disilver telluride (Ag2Te) in P2_1/c by DFT-PBE -> V/N 26 Å3/atom; vs expt.: volume 22.61 Å³/atom (diffraction)
KLiZn2P2 in P-3m1 by DFT-r2SCAN -> V/N 20 Å3/atom
thallium hexafluoroaluminate (Tl3AlF6) in C2/m by DFT-r2SCAN -> V/N 17 Å3/atom
YPtHg in Pnma by DFT-r2SCAN -> V/N 22 Å3/atom
LaAu2Si2 in I4/mmm by DFT-r2SCAN -> V/N 20 Å3/atom; vs expt.: volume 19.15 Å³/atom (diffraction)
ReN2Cl3 in Cm by r2SCAN+rVV10 -> V/N 27 Å3/atom
SrAgTeF in P4/nmm by DFT-HSE06 -> V/N 23 Å3/atom
Bi4Si3O12 in P-43m by DFT-PBE -> V/N 28 Å3/atom; vs expt.: Bi4Si3O12 (I-43d): volume 14.38 Å³/atom (diffraction)